Within rMS-RPBEl, CuCaAs (space group I41md, No. 109) is found to have an electronic density of states near the Fermi level (within about 0.2 eV) of 0.276 states/eV per atom and a total-energy difference E − E_P63/mmc of 56.29 meV/atom.
Within PBEsol, AgPd8 (space group I4/mmm, No. 139) (under biaxial strain of +3.6% in the (001) plane, other dimensions fixed) is found to have an electronic density of states near the Fermi level (within about 0.2 eV) of 1.993 states/eV per atom, a strain energy per atom of 43.03 meV/atom and a mean in-plane normal stress in the tension-positive convention of 11.62 GPa.
Within SCAN, ordered HfIrCoGa0.5Al0.5 (space group P-4m2, No. 115) is found to have an electronic density of states near the Fermi level (within about 0.2 eV) of 0.233 states/eV per atom, a spin polarisation in the vicinity of the Fermi level of 98.86 % and a largest on-site spin moment of 1.291 Bohr magnetons.
MnMg6As2 (space group P-62m, No. 189) (uniaxial [0001] strain of +1.5%) was studied in LDA, where its electronic density of states near the Fermi level (within about 0.2 eV) equals 0.652 states/eV per atom, its spin polarisation in the vicinity of the Fermi level equals -47.11 % and its largest on-site spin moment equals 3.244 Bohr magnetons.
Within PBEsol, NiPt2RhMo4 (space group Amm2, No. 38) is found to have an electronic density of states near the Fermi level (within about 0.2 eV) of 0.994 states/eV per atom.
Within rSCAN, CrB-type ScSi (under biaxial strain of +2% in the (100) plane) is found to have an electronic density of states near the Fermi level (within about 0.2 eV) of 0.514 states/eV per atom and a ⟨v_F⟩ of 4.472 10⁵ m/s.
Within optB86b-vdW, In4CuCo3 (space group P3m1, No. 156) is found to have an electronic density of states near the Fermi level (within about 0.2 eV) of 1.121 states/eV per atom, a spin polarisation in the vicinity of the Fermi level of -64.93 % and a largest on-site spin moment of 1.717 Bohr magnetons.
Within r2SCAN-L, CrNb3C3 (space group R3m, No. 160) (under biaxial strain of +0.75% in the (0001) plane) is found to have an electronic density of states near the Fermi level (within about 0.2 eV) of 0.331 states/eV per atom.
Rh2Ta (space group Cmmm, No. 65) (under biaxial strain of +1.5% in the (100) plane, other dimensions fixed) was studied in r²SCAN, where its electronic density of states near the Fermi level (within about 0.2 eV) equals 0.471 states/eV per atom and its mean in-plane normal stress in the tension-positive convention equals 8.345 GPa.
CoRh4Zr5 (space group P4/mmm, No. 123) was studied in vdW-DF, where its electronic density of states near the Fermi level (within about 0.2 eV) equals 1.054 states/eV per atom.
When GaFe3 (Fm-3m) is measured, the ordered moment is 2.5 μB (for Fe). Within HSE06, D019 GaFe3 (120° spin configuration) is found to have an electronic density of states near the Fermi level (within about 0.2 eV) of 0.303 states/eV per atom and a largest on-site spin moment of 2.811 Bohr magnetons.
Y2Ru3Au (space group R-3m) (on the lattice of Y2Ru3Cu) was studied in PBEsol, where its electronic density of states near the Fermi level (within about 0.2 eV) equals 1.036 states/eV per atom.
WVTa2N4 (space group P3m1, No. 156) (under biaxial strain of -2.4% in the (0001) plane) was studied in r2SCAN+rVV10, where its electronic density of states near the Fermi level (within about 0.2 eV) equals 0.225 states/eV per atom.
NbTiSi4 (space group F222, No. 22) (-3.6% [010] uniaxial strain, lateral dimensions fixed) was studied in SCAN, where its electronic density of states near the Fermi level (within about 0.2 eV) equals 0.239 states/eV per atom.
Within PBEsol+SOC, RhPd3 (space group Pmmm) (remark: doubtful) is found to have an electronic density of states near the Fermi level (within about 0.2 eV) of 1.868 states/eV per atom and a largest on-site spin moment of 0.360 Bohr magnetons.
RuO2 (space group P42/mnm) was studied in PBEsol, where its electronic density of states near the Fermi level (within about 0.2 eV) equals 0.590 states/eV per atom.
Al4Ni3Ru (space group P4/mmm, No. 123) was studied in HSE06, where its electronic density of states near the Fermi level (within about 0.2 eV) equals 0.257 states/eV per atom, its polycrystalline shear modulus in the Voigt-Reuss-Hill approximation equals 97.41 GPa, its Hill Young's modulus E_H equals 248.7 GPa, its second-order elastic constant C11 equals 284.2 GPa, its second-order elastic constant C12 equals 128.9 GPa and its second-order elastic constant C13 equals 144.7 GPa.
Pt3Co3MoTi (space group P-4m2, No. 115) (under biaxial strain of -1.5% in the (001) plane) was studied in PBEsol, where its electronic density of states near the Fermi level (within about 0.2 eV) equals 0.940 states/eV per atom, its spin polarisation in the vicinity of the Fermi level equals -40.13 %, its largest on-site spin moment equals 1.313 Bohr magnetons, its strain energy per atom equals 7.652 meV/atom and its mean in-plane normal stress in the tension-positive convention equals -6.163 GPa.
Within WC, SnMoNbC (space group P-3m1, No. 164) is found to have an electronic density of states near the Fermi level (within about 0.2 eV) of 0.572 states/eV per atom.
Within LDA (VWN), Al4Co3Ru (space group P4/mmm, No. 123) is found to have an electronic density of states near the Fermi level (within about 0.2 eV) of 0.393 states/eV per atom.
CuSn (space group P6/mmm) was studied in LDA (remark: doubtful), where its electronic density of states near the Fermi level (within about 0.2 eV) equals 0.379 states/eV per atom.
AgZrP2 (space group P4/nmm) was studied in SCAN, where its electronic density of states near the Fermi level (within about 0.2 eV) equals 0.315 states/eV per atom.
Sn2Fe2Y (space group I4/mmm, No. 139) (in the YPd2Sn2 lattice) was studied in r2SCAN+SOC, where its electronic density of states near the Fermi level (within about 0.2 eV) equals 0.725 states/eV per atom, its largest on-site spin moment equals 2.918 Bohr magnetons and its max. abs. orbital moment on a single atom equals 0.094 Bohr magnetons.
Within HISS, TlNiTe (space group C2/m, No. 12) (in the NiTlSe lattice) is found to have an electronic density of states near the Fermi level (within about 0.2 eV) of 0.173 states/eV per atom.
Within rMS-RPBEl, Mn4YBaP4 (space group P4/mmm, No. 123) is found to have an electronic density of states near the Fermi level (within about 0.2 eV) of 0.341 states/eV per atom, a spin polarisation in the vicinity of the Fermi level of -10.03 % and a largest on-site spin moment of 1.875 Bohr magnetons.
Pd8TeS (space group P-4) (+3% shear strain between [110] and [001]) was studied in TM, where its electronic density of states near the Fermi level (within about 0.2 eV) equals 0.491 states/eV per atom.
Within PBEsol, ordered Ta0.5Nb0.5Sn2 (space group I422, No. 97) is found to have an electronic density of states near the Fermi level (within about 0.2 eV) of 0.590 states/eV per atom, a polycrystalline shear modulus in the Voigt-Reuss-Hill approximation of 59.41 GPa, a Hill Young's modulus E_H of 151.1 GPa, a second-order elastic constant C11 of 184.2 GPa, a second-order elastic constant C12 of 67.82 GPa and a second-order elastic constant C13 of 73.90 GPa.
Experiment gives unstrained BaMn2As2 (tetragonal ThCr2Si2-type, I4/mmm) an ordered moment of 3.88 μB (for Mn, 10 K, neutron powder diffraction). Within PBEsol, BaMn2As2 (space group I4/mmm) (-2% biaxial strain in the (100) plane) is found to have an electronic density of states near the Fermi level (within about 0.2 eV) of 0.271 states/eV per atom, a largest on-site spin moment of 3.120 Bohr magnetons, a strain energy per atom of 6.339 meV/atom and a mean in-plane normal stress in the tension-positive convention of -2.362 GPa.
Ti2VPtN (space group P4/mmm) (-1% biaxial strain in the (110) plane) was studied in vdW-DF-C09, where its electronic density of states near the Fermi level (within about 0.2 eV) equals 0.662 states/eV per atom, its strain energy per atom equals 3.616 meV/atom and its mean in-plane normal stress in the tension-positive convention equals -4.678 GPa.
Within LDA (VWN), AlCu2Ti3 (space group P4/mmm, No. 123) is found to have an electronic density of states near the Fermi level (within about 0.2 eV) of 1.034 states/eV per atom.
Mn2FeSi2 (space group Immm, No. 71) was studied in HSE06 (remark: doubtful: it relaxed to a cell whose proportions differ from the given one's by over 8%), where its electronic density of states near the Fermi level (within about 0.2 eV) equals 0.280 states/eV per atom, its spin polarisation in the vicinity of the Fermi level equals -30.86 % and its largest on-site spin moment equals 3.929 Bohr magnetons.
SnAl2Co2 (space group P-3m1, No. 164) was studied in HSE06, where its electronic density of states near the Fermi level (within about 0.2 eV) equals 0.428 states/eV per atom.